Simulation summary

According to r²SCAN+rVV10, U2O3Cl4 [C2/m, No. 12] has a highest phonon frequency ω_max of 810 cm^-1 and a highest zone-centre LO frequency of 783 cm^-1. At the r²SCAN+rVV10 level, defect chalcopyrite HgGa2Te4 [I-4, No. 82] shows a highest phonon frequency ω_max of 225 cm^-1, a highest zone-centre LO frequency of 225 cm^-1, an average phonon frequency of 116 cm^-1, a TD derived from the average phonon frequency of 223 K, a largest frequency gap in the phonon band structure of 26 cm^-1 and a zero-point energy (ZPE) of 21.6 meV/atom. According to DFT-r2SCAN, LaPaN2Te [I4mm, No. 107] has a highest phonon frequency ω_max of 714 cm^-1, a highest zone-centre LO frequency of 599 cm^-1, an average phonon frequency of 250 cm^-1, a TD derived from the average phonon frequency of 480 K, a largest frequency gap in the phonon band structure of 61 cm^-1 and a zero-point energy (ZPE) of 46.6 meV/atom. According to DFT-r2SCAN, GaCr4Se8 [F-43m] has a highest phonon frequency ω_max of 283 cm^-1, an average phonon frequency of 166 cm^-1, a TD derived from the average phonon frequency of 319 K, a largest frequency gap in the phonon band structure of 20 cm^-1, a zero-point energy (ZPE) of 31.0 meV/atom and an isochoric specific heat capacity (298 K) of 0.335 J/(g K). According to DFT-r2SCAN, Y2O2(SO4) [C2/c] has a highest phonon frequency ω_max of 1240 cm^-1, a highest zone-centre LO frequency of 1239 cm^-1, an average phonon frequency of 444 cm^-1, a TD derived from the average phonon frequency of 852 K, a largest frequency gap in the phonon band structure of 325 cm^-1 and a zero-point energy (ZPE) of 82.6 meV/atom. Measurements on it find a Debye temperature of 360 K (powder, calorimetric, common value for Y, La and Eu compounds, +/-50 K, heat-pulse calorimetry). According to DFT-r2SCAN, Nb4NiP [P4/mcc, No. 124] has a highest phonon frequency ω_max of 377 cm^-1, an average phonon frequency of 204 cm^-1, a TD derived from the average phonon frequency of 392 K, a largest frequency gap in the phonon band structure of 0 cm^-1, a zero-point energy (ZPE) of 38.0 meV/atom and an isochoric specific heat capacity (298 K) of 0.297 J/(g K). At the r²SCAN+U level, ZnCoCr4O8 [F-43m, No. 216] shows a highest phonon frequency ω_max of 703 cm^-1, a highest zone-centre LO frequency of 689 cm^-1, an average phonon frequency of 404 cm^-1, a TD derived from the average phonon frequency of 775 K, a largest frequency gap in the phonon band structure of 15 cm^-1 and a zero-point energy (ZPE) of 75.2 meV/atom. At the r²SCAN+rVV10 level, Ag2HgSnSe2S2 [C2, No. 5] (remark: may be too low, without LO-TO splitting) shows a highest phonon frequency ω_max of 339 cm^-1. At the DFT-r2SCAN level, SrPdIn2 [Cmcm, No. 63] shows a highest phonon frequency ω_max of 161 cm^-1, an average phonon frequency of 102 cm^-1, a TD derived from the average phonon frequency of 196 K, a largest frequency gap in the phonon band structure of 0 cm^-1, a zero-point energy (ZPE) of 19.0 meV/atom and an isochoric specific heat capacity (298 K) of 0.230 J/(g K). According to DFT-r2SCAN, K5Pr4Si4O16F [I-4, No. 82] has a highest phonon frequency ω_max of 992 cm^-1, a highest zone-centre LO frequency of 988 cm^-1, an average phonon frequency of 372 cm^-1, a TD derived from the average phonon frequency of 713 K, a largest frequency gap in the phonon band structure of 282 cm^-1 and a zero-point energy (ZPE) of 69.1 meV/atom. At the DFT-r2SCAN level, CrNb4S8 [P6_3/mmc, No. 194] shows a highest phonon frequency ω_max of 408 cm^-1, an average phonon frequency of 268 cm^-1, a TD derived from the average phonon frequency of 514 K, a largest frequency gap in the phonon band structure of 21 cm^-1, a zero-point energy (ZPE) of 49.8 meV/atom and an isochoric specific heat capacity (298 K) of 0.411 J/(g K). At the DFT-r2SCAN level, orthorhombic CaZrO3 [Pnma, No. 62] shows a highest phonon frequency ω_max of 770 cm^-1, an average phonon frequency of 324 cm^-1, a TD derived from the average phonon frequency of 622 K, a largest frequency gap in the phonon band structure of 157 cm^-1, a zero-point energy (ZPE) of 60.3 meV/atom and an isochoric specific heat capacity (298 K) of 0.557 J/(g K). According to DFT-r2SCAN, NaS2 [I-42d, No. 122] has a highest phonon frequency ω_max of 473 cm^-1, an average phonon frequency of 190 cm^-1, a TD derived from the average phonon frequency of 364 K, a largest frequency gap in the phonon band structure of 180 cm^-1, a zero-point energy (ZPE) of 35.3 meV/atom and an isochoric specific heat capacity (298 K) of 0.784 J/(g K). According to DFT-r2SCAN, antiperovskite Mn4N [Pm-3m] has a highest phonon frequency ω_max of 599 cm^-1, an average phonon frequency of 261 cm^-1, a TD derived from the average phonon frequency of 501 K, a largest frequency gap in the phonon band structure of 210 cm^-1, a zero-point energy (ZPE) of 48.5 meV/atom and an isochoric specific heat capacity (298 K) of 0.456 J/(g K). According to DFT-r2SCAN, YMg2Cu9 [P63/mmc] has a highest phonon frequency ω_max of 300 cm^-1, an average phonon frequency of 166 cm^-1, a TD derived from the average phonon frequency of 318 K, a largest frequency gap in the phonon band structure of 0 cm^-1, a zero-point energy (ZPE) of 30.9 meV/atom and an isochoric specific heat capacity (298 K) of 0.398 J/(g K). As measured, YMg2Cu9 (P63/mmc) has a Debye temperature of 320 K (calorimetric, linear fit of C/T against T^2 below 9 K). At the DFT-r2SCAN level, CaZn2Al2 [I4/mmm, No. 139] shows a highest phonon frequency ω_max of 296 cm^-1, an average phonon frequency of 182 cm^-1, a TD derived from the average phonon frequency of 350 K, a largest frequency gap in the phonon band structure of 0 cm^-1, a zero-point energy (ZPE) of 33.9 meV/atom and an isochoric specific heat capacity (298 K) of 0.517 J/(g K).